Calculated properties

Co3PtNi8 (C2/m) was studied in MACE-MPA-0 (machine-learned potential), where its mean atomic volume equals 11.4 A^3/atom.
ReSSe (No. 160) was studied in rVV10, where its mean atomic volume equals 19.5 A^3/atom.
Within SevenNet-l3i5 (machine-learned potential), anti-Ruddlesden–Popper Ba₄As₂O (No. 139) (+1.6% (100) biaxial strain) is found to have a mean atomic volume of 34.7 A^3/atom.
Within MACE-MPA-0 (machine-learned potential), δ′-NbN (No. 194) is found to have a mean atomic volume of 10.9 A^3/atom. In experiments on it, the volume is 10.55 Å³/atom (diffraction).
Within DFT (r2SCAN), Ge8Se3Te5 (Cm) (+1.5% biaxial strain in the (001) plane) is found to have a mean atomic volume of 26.8 A^3/atom.
Within DFT (PBEsol), MgSnN₂ (No. 156) is found to have a mean atomic volume of 14.0 A^3/atom.
Within WC, MgCdZnS₃ (No. 156) is found to have a mean atomic volume of 22.1 A^3/atom.
InGa₃Se₄ (No. 8) (+0.8% (100) biaxial strain) was studied in rev-vdW-DF2, where its mean atomic volume equals 26.4 A^3/atom.
Within SevenNet-0 (machine-learned potential), Ba₂HfRuO₆ (No. 123) (remark: not the ground state) is found to have a mean atomic volume of 14.2 A^3/atom.
Within DFT (PBE), orthorhombic LaLuO₃ (+3% strain applied along the [010] axis) is found to have a mean atomic volume of 14.9 A^3/atom.
Nb2Mo2CN3 (P2/m) (+1% uniaxial strain along [010]) was studied in DFT (PBEsol), where its mean atomic volume equals 10.3 A^3/atom.
CuPt-ordered InGaP2 (R3m) (at 1 GPa) was studied in GFN1-xTB (tight binding), where its mean atomic volume equals 23.8 A^3/atom.